lanthanum iridium germanide (LaIrGe3) (I4mm, No. 107), (100) slab, 8.9 Å slab by PBE => surface formation energy 0.95 J/m^2
BiSbSe2Te (R3m, No. 160), nanosheet, 1-layer slab by HSE06@PBE => electron affinity (EA) 4.47 eV
ZrGeSb (P4/nmm, No. 129), (100) slab, 5.7 Å slab by PBEsol => mean nearest-neighbour distance 2.799 Å, height difference between the highest and lowest nuclei in the film 3.843 Å, minimum atomic pair distance r_min 2.650 Å
rock-salt AgCl (Fm-3m), (110) surface, 21.2 Å film by HSE06@PBE => calculated E_g^dir 2.470 eV; vs experiment: bulk AgCl (Fm-3m): smallest direct gap = 5.1 eV (roughly, at an unstated temperature, from the absorption edge)
Ca2NI (R-3m, No. 166), (11-20) slab, 5.6 Å slab by PBEsol => surface formation energy 0.74 J/m^2
barium telluride, (110)-oriented slab, thickness ~10 Å, Sr replacing the outermost Ba atoms by PBEsol => calculated electronic band gap 1.56 eV
cadmium selenate (Pmn2_1, No. 31) by MACE-MPA-0 (machine-learned potential) => enthalpy of formation -1.02 eV/atom; vs experiment: CdSeO4 (phase not stated): formation enthalpy = -151.3 kcal/mol (298 K)
calcium molybdate (I4_1/a, No. 88), (001) slab, 11.1 Å slab by LDA => calculated electronic band gap 3.29 eV; vs experiment: bulk CaMoO4 (I41/a): band gap = 3.87 eV (powder, optical band gap)
Ag-Cu-Sn compound AgCuSn, (001)-oriented slab, thickness ~13 Å, In replacing the outermost Sn atoms by PBEsol => mean nearest-neighbour distance 2.687 Å, z_max − z_min of the atomic positions 11.21 Å, distance from a substituent to the closest unsubstituted atom of the slab 2.845 Å
hafnium rhodium silicide (HfRhSi) (P-62m, No. 189) by PBEsol => cell volume per atom 15.4 Å^3/atom
ordered In0.6Ga0.4P0.6As0.4 (R3m, No. 160) by r2SCAN+D3(BJ) (remark: doubtful: it includes the strain energy of another functional's geometry) => enthalpy of formation -0.37 eV/atom
bismuth aluminum oxide (BiAlO3) (C2/m, No. 12), (001) slab, 13.5 Å slab by HSE06@PBE => calculated electronic band gap 2.81 eV